ZrMoSnS6 (Cm, #8)
functional: rev-vdW-DF2
mean atomic volume: 21.0 Å3/atom

Mg2Zn3S2Te3 (R3m), -2% uniaxial strain along [1-100]
functional: DFT-HSE06
mean atomic volume: 26.4 Å3/atom

Na5InF8 (C2/m, #12)
functional: DFT-r2SCAN
mean atomic volume: 14.6 Å3/atom

C4H12Ag2N4O8Pt (P21/c, #14)
functional: rVV10
mean atomic volume: 10.3 Å3/atom
measured: volume = 10.39 Å³/atom (120 K, diffraction)

Pd6NiBi (P4/mmm), +1% uniaxial strain along [001]
functional: DFT (LDA)
mean atomic volume: 14.8 Å3/atom

Y2Pd2O5 (P42/m, #84)
functional: DFT-r2SCAN
mean atomic volume: 12.5 Å3/atom

Li3PO4 (P-43m, #215)
functional: DFT-PBEsol
mean atomic volume: 9.6 Å3/atom
measured: Li3PO4 (Pnma): volume = 9.83 Å³/atom (diffraction)

alpha-oxygen (O), +2% strain applied along the [010] axis
functional: HSE06+D3
remark: doubtful: two programs disagree under rVV10
mean atomic volume: 19.0 Å3/atom

CuAlTe2 (I-42d, #122), biaxially strained by +1.5% in the (001) plane
functional: DFT-PBEsol
mean atomic volume: 27.2 Å3/atom

In2CS (I-42d, #122)
functional: HSEsol
mean atomic volume: 20.1 Å3/atom

Mn4CoIr3 (I4/mmm, #139)
functional: DFT-r2SCAN
mean atomic volume: 13.4 Å3/atom

La4BiS7 (P-4m2, #115), pressurized to 4 GPa
functional: PET-OMat-S (machine-learned potential)
mean atomic volume: 22.9 Å3/atom

Ag2SiSe3 (Cc, #9), pressurized to 6 GPa
functional: PET-MAD-S 1.6 (machine-learned potential)
mean atomic volume: 21.0 Å3/atom

MnPd2Li (Fm-3m, #225)
functional: DFT-PBEsol
mean atomic volume: 13.7 Å3/atom

Ta5VCoSb (Pmm2, #25)
functional: SevenNet-l3i5 (machine-learned potential)
mean atomic volume: 17.1 Å3/atom

HgPbSSe (P2/m, #10), pressurized to 3 GPa
functional: PET-MAD-S 1.6 (machine-learned potential)
mean atomic volume: 24.3 Å3/atom

ordered In0.8Ga0.2Sb (R-3m, #166), pressurized to 3 GPa
functional: PET-OMat-S (machine-learned potential)
remark: doubtful: it relaxed to a cell whose proportions differ from the given one's by over 8%
mean atomic volume: 26.4 Å3/atom

La2Pt (Pnma, #62)
functional: PET-OMat-S (machine-learned potential)
mean atomic volume: 29.1 Å3/atom

ordered Ni2In0.5Ga2.5 (Cm, #8)
functional: DFT-PBEsol
mean atomic volume: 14.1 Å3/atom

CrNi3 (Pmmm, #47)
functional: DFT-PBEsol
mean atomic volume: 10.5 Å3/atom

SO2 (Aea2), at 2 GPa
functional: PET-OMat-S+D3(BJ) (machine-learned potential)
mean atomic volume: 15.6 Å3/atom
measured: SO2 (Aea2) at ambient pressure: volume = 18.45 Å³/atom (143 K, diffraction)

Be4Mg2SeTe5 (Cm, #8), pressurized to 3 GPa
functional: PET-MAD-S 1.6 (machine-learned potential)
mean atomic volume: 23.7 Å3/atom

Ti2CoNiSi2 (R3m), +2% biaxial strain in the (0001) plane
functional: PET-OMAD-S (machine-learned potential)
mean atomic volume: 14.5 Å3/atom

TiNi2Al (Fm-3m, #225), biaxially strained by +1.6% in the (001) plane
functional: MEAM (force field)
mean atomic volume: 12.3 Å3/atom